Calculated properties

Within LDA, La2WN4 (lanthanum tungsten nitride) in Fddd is found to have an energy of formation of -1.45 eV/atom.

intermetallic ZrPd2 in I4/mmm (keeping the TiPd2 lattice) was studied in r2SCAN, where its density of states within about 0.2 eV of the Fermi level equals 0.546 states/eV per atom.

Within r2SCAN, rhombohedral bismuth in R-3m ((11-20) plane strained biaxially by +1.6%) is found to have a lowest optical phonon at the zone centre (negative if imaginary) of 88.72 cm⁻¹.

NaBaAlH6 (sodium barium aluminum hydride) in F-43m was studied in PBEsol (remark: without LO-TO splitting), where its top optical phonon equals 1480 cm-1.

Ni3Ir3Ge2Si in P-62m was studied in PBEsol, where its density of states within about 0.2 eV of the Fermi level equals 0.560 states/eV per atom, its shear modulus (Hill average) equals 63.81 GPa, its Young's modulus (Hill average) equals 176.1 GPa, its elastic constant C11 equals 304.0 GPa, its elastic constant C12 equals 214.4 GPa and its elastic constant C13 equals 205.2 GPa.

In4TlBr3I2 in C2/m was studied in LDA, where its energy of formation equals -0.81 eV/atom.

LaRhGa3 in I4mm (on the lattice of LaRhSi3) was studied in HSE06, where its density of states within about 0.2 eV of the Fermi level equals 0.458 states/eV per atom.

Sc2InGaO6 (scandium indium gallium oxide) in P-3m1 (at 6 gigapascals) was studied in HSE06, where its volume equals 11.7 Å³/atom.

Rb2TeBr4 in I4/mmm (keeping the Rb2SeBr4 lattice) was studied in HSE06, where its mean distance to the nearest neighbour equals 2.990 Å and its mean distance from the Te site to its 4 nearest neighbours equals 2.749 Å.

intermetallic Ag2Al in C2/c (keeping the Ag2In lattice) was studied in PBEsol, where its electron-phonon coupling constant λ equals 0.554 and its electrons' mean free path at 300 K equals 9.101 nm.

Within PET-MAD-S 1.6 (machine-learned potential), BaSr3O4 in Pm-3m (at 2 GPa) is found to have a volume of 17.9 Å³/atom.

Within LDA, intermetallic ScAgGa in Amm2 is found to have a density of states within about 0.4 eV of the Fermi level of 0.666 states/eV per atom.

Bi2Sb2SSeTe4 in Cm (uniaxial strain ∥ [001]: +2%) was studied in MACE-MPA-0+D3(BJ) (machine-learned potential), where its volume equals 30.4 Å³/atom.

Within PBEsol, rock-salt ZrC in Fm-3m (+1% uniaxial strain along [111]) is found to have a density of states within about 0.2 eV of the Fermi level of 0.152 states/eV per atom, a mean Fermi velocity of 5.434 10⁵ m/s, an energy relative to the unstrained cell of 1.512 meV/atom and a uniaxial stress, positive in tension of 3.853 GPa.

Within MACE-MPA-0 (machine-learned potential), K2NiF4-type MgRb2F4 (uniaxial strain ∥ [100]: +2%) is found to have a volume of 17.3 Å³/atom.

PtCs2Cl2Br2 in Pmm2 ((001) plane strained biaxially by -3%) was studied in HSE06, where its lowest optical phonon at the zone centre (negative if imaginary) equals 47.45 cm⁻¹.

ZrSc7As4 (zirconium scandium arsenide) in I-42m was studied in PBEsol, where its calculated band gap equals 0.00 eV.

intermetallic VWAl in Cmcm was studied in PET-OMat-S (machine-learned potential), where its energy of formation equals -0.11 eV/atom.

Ga2AlPBi2 in I-4m2 was studied in PET-MAD-S 1.6 (machine-learned potential), where its volume equals 27.8 Å³/atom.

intermetallic Mn2Sn in P4/nmm was studied in r2SCAN (remark: doubtful), where its lowest optical phonon at the zone centre (negative if imaginary) equals 75.57 cm⁻¹.

Within r2SCAN+SOC, 2H-niobium diselenide in P6_3/mmc is found to have a density of states within about 0.2 eV of the Fermi level of 0.916 states/eV per atom.

Within HSE06, intermetallic Ga2Zn in C2/m is found to have an energy of formation of 0.05 eV/atom.

Within PBEsol+SOC, V4Se5S3 in Cm is found to have a calculated band gap of 0.00 eV.

Hg4MgS4Te in Imm2 was studied in HISS, where its volume equals 26.4 Å³/atom.

Within HSE06, Al6P5As in P-4m2 is found to have a calculated band gap of 2.14 eV.

AuCa2O2Br in R-3m ((0001) plane strained biaxially by -1.5%) was studied in r2SCAN, where its lowest optical phonon at the zone centre (negative if imaginary) equals 72.60 cm⁻¹, its mean electronic relative permittivity equals 4.096, its long-wavelength refractive index (mean over directions) equals 2.024 and its birefringence (extraordinary less ordinary index) equals -0.052.

YTeF in Cmcm was studied in PET-MAD-S 1.6 (machine-learned potential), where its volume equals 25.1 Å³/atom.

CdMnTe2 in Pmm2 was studied in GW (G0W0@HSE06) (remark: not the ground state), where its calculated band gap equals 1.76 eV. Experimentally, CdMnTe2 (alloy, F-43m) has a band gap of 2.1 eV (293 K, optical absorption edge).

Within PBEsol, NiGaO3 (nickel gallium oxide) in P6_3/mmc is found to have a volume of 9.9 Å³/atom.

RuAl2 in Fddd (-3% biaxial strain in the (001) plane) was studied in HSE06, where its energy relative to the unstrained cell equals 33.17 meV/atom and its mean in-plane stress, positive in tension equals -14.06 GPa.

BaAuZn2Si (barium gold zinc silicide) in I4mm was studied in HSEsol+SOC, where its density of states within about 0.2 eV of the Fermi level equals 0.314 states/eV per atom.

BiHg2Ba4AsSb2 in Pm was studied in PET-OMAD-S (machine-learned potential), where its elastic Debye temperature equals 131.2 K.